- cristobalite-type BPO4 (I-4): DFT-LDA calculated band gap 7.45 eV
- type-I clathrate K4Si23: rVV10 enthalpy of formation -0.01 eV per atom
- ilmenite magnesium titanate: revTPSS volume 10.3 A^3/atom; vs expt.: volume = 10.25 Å³/atom (diffraction)
- LiZnPO4 (Cc): RPBE calculated minimum direct band gap 4.25 eV